Calculated properties

In experiments on Al (Fm-3m), the volume is 16.41 Å³/atom (diffraction). According to PBE+D3, fcc Al has a volume of 16.0 Å³ per atom.
At the EAM (force field) level, WMo [Cmmm] (+0.8% biaxial strain in the (100) plane) shows a volume of 16.0 Å³ per atom.
According to r2SCAN, B2 ScAl (+2.4% biaxial strain in the (001) plane) has a volume of 19.5 Å³ per atom.
According to PET-OMat-S+D3(BJ) (machine-learned potential), InAlAsSb [P3m1] (+0.5% uniaxial strain along [11-20]) has a volume of 28.6 Å³ per atom.
At the r2SCAN level, CrNbN<sub>2</sub> [P4/mmm, #123] shows a volume of 10.3 Å³ per atom.
At the PBEsol level, TiWN<sub>2</sub> [P-6m2, #187] (P-6m2 order with 25% unlike pairs) shows a volume of 9.8 Å³ per atom.
Measurements on unstrained La2TiO5 (Pnma) find a volume of 15.46 Å³/atom (293 K, diffraction). According to PBEsol, orthorhombic La<sub>2</sub>TiO<sub>5</sub> (+2.4% uniaxial strain along [100]) has a volume of 15.3 Å³ per atom.
According to PET-OMat-S (machine-learned potential), CoNi<sub>3</sub> [R-3m, #166] has a volume of 10.8 Å³ per atom.
According to PBEsol, FeCo<sub>2</sub>Si<sub>6</sub> [P-3m1, #164] (+2% uniaxial strain along [0001]) has a volume of 12.7 Å³ per atom.
At the PBEsol level, Ta<sub>5</sub>WC<sub>6</sub> [C2/m, #12] shows a volume of 10.8 Å³ per atom.
According to PET-OMAD-S (machine-learned potential), Fe2Si5 [P4/mmm] (-3% biaxial strain in the (001) plane) has a volume of 12.2 Å³ per atom.
At the PW91 level, CdHg<sub>4</sub>S<sub>5</sub> [R3m, #160] shows a volume of 26.0 Å³ per atom.